DFT results

Formula & Symmetry & Method & Formation energy [eV/atom] & expt. \\
\hline
GdAlTiO5 & Pbam & r2SCAN+U & -3.54 & - \\
O48Sr15TeTi16 & Fmm2, no. 42 & HSE06 & -3.17 & - \\
CsHf2Ge2As2 & I4/mmm & r2SCAN+rVV10 & -0.75 & - \\
CS2SnV2 & P-3m1, no. 164 & PBEsol & -0.68 & - \\
Bi2Hg2Pt3 & Cmcm, no. 63 & r2SCAN & -0.04 & - \\
Be3CdHg2Te8Zn2 & P-4, no. 81 & r2SCAN+rVV10 & -0.40 & - \\
BCo3GeY & P6/mmm, no. 191 & r2SCAN & -0.42 & - \\
Mo3NbO11 & P21/c, no. 14 & r2SCAN+rVV10 & -2.28 & - \\
InNa2ScSe4 & R-3m, no. 166 & r2SCAN & -1.43 & - \\
Pt5Sn2 & P4/mmm & r2SCAN & -0.39 & - \\
Al4As3P & I-42m, no. 121 & r2SCAN & -0.65 & - \\
In4S3Se3 & I41md, no. 109 & r2SCAN+rVV10 & -0.73 & - \\
InN2Pa & R-3m, no. 166 & r2SCAN & -0.98 & - \\
HgRh2S4 & P-3m1, no. 164 & r2SCAN & -0.44 & - \\
F4MgSn & C2, no. 5 & r2SCAN+rVV10 & -3.13 & - \\
Be(HCO3)2 & C2221, no. 20 & r2SCAN+rVV10 & -1.60 & - \\
LiNb3O6 & P63/mcm, no. 193 & r2SCAN & -2.58 & - \\
F32LiPa4Tl11 & Pm, no. 6 & PBE0 & -3.02 & - \\
Al10Fe4Ni5 & I4/m, no. 87 & PBEsol & -0.53 & - \\
NaTlO2 & R-3m & HSE06 & -1.01 & - \\
AlB4Nd & Cmmm, no. 65 & r2SCAN & -0.45 & - \\
orthorhombic PtSi & - & revTPSS & -0.69 & formation enthalpy -120 kJ/mol, or -0.62 eV/atom (298.15 K) \\
Ag2O3 & Fdd2, no. 43 & r2SCAN+rVV10 & -0.09 & formation enthalpy 33.9 kJ/mol, or 0.0703 eV/atom (298 K) \\
LiAcMo6Se6S2 & P-1 & r2SCAN+rVV10 & -1.00 & - \\